Computed values

bcc Ag, [001] axis strained uniaxially by +3.6% by PBEsol → density of states within about 0.2 eV of the Fermi energy 0.275 states/eV per atom, average Fermi velocity 13.85 10⁵ m/s, tension-positive uniaxial stress -1.491 GPa
SrPdCu4 [P-6m2], -0.75% biaxial strain in the (0001) plane by N12 (remark: doubtful: the k-mesh, or the interpolation on it, may be too coarse) → density of states within about 0.2 eV of the Fermi energy 0.287 states/eV per atom
Au₂In₂C₃ [No. 160] by revTPSS (remark: doubtful: the average over energy may be far from the value at the Fermi level itself, and can even change the other way) → density of states within about 0.2 eV of the Fermi energy 0.358 states/eV per atom
Mg₂Fe₂Ge₂N [No. 12] by PBEsol → density of states within about 0.2 eV of the Fermi energy 0.483 states/eV per atom
CeIrGe₃ [No. 107] by r2SCAN → density of states within about 0.2 eV of the Fermi energy 1.570 states/eV per atom, near-EF spin polarization 76.79 %, largest local magnetic moment (spin contribution) 0.638 μ_B; vs experiment: ordered moment 0.62 μB (for Ce, 1.5 K, powder neutron diffraction)
Ce2O3 [P-3m1] by rVV10+SOC → density of states within about 0.2 eV of the Fermi energy 1.658 states/eV per atom, largest local magnetic moment (spin contribution) 0.863 μ_B, maximum absolute site-resolved orbital moment m_orb 0.544 μ_B
Ti₄AlC₂O [No. 187], at the lattice parameters of Ti₄GaC₂O by r2SCAN+rVV10 → density of states within about 0.2 eV of the Fermi energy 0.358 states/eV per atom
C15 PuNi₂ by optPBE-vdW → density of states within about 0.2 eV of the Fermi energy 2.522 states/eV per atom, near-EF spin polarization 80.37 %, largest local magnetic moment (spin contribution) 5.035 μ_B